Calculated properties

formula  space group  system  theory  average volume per atom [Å³ per atom]  experimental value
ZrB (zirconium monoboride)  Pnma  -  PET-MAD-S 1.6 (machine-learned potential)  14  -
La4 Pd3 Rh1  Cm  ordered Cc structure  GGA-PBEsol  24  -
cubic BaVO₃  -  [111] axis strained uniaxially by -1.5%  MACE-MPA-0 (machine-learned potential)  13  -
In2Cu2BiSb  P-4m2  -  r²SCAN  23  -
Co4 Ge3 Mo4 Si1  P4̄3m  -  PET-OMat-S (machine-learned potential)  15  -
Cd1 Pb4 Te5  I4/mmm  -  MACE-MPA-0 (machine-learned potential)  34  -
rhombohedral perovskite LaCuO₃  -  [0001] axis strained uniaxially by -1%  GGA-PBEsol  11  unstrained LaCuO3 (R-3c): volume 11.54 Å³/atom (diffraction)
H2 Hf1 Te2  C2/m  -  rev-vdW-DF2  25  -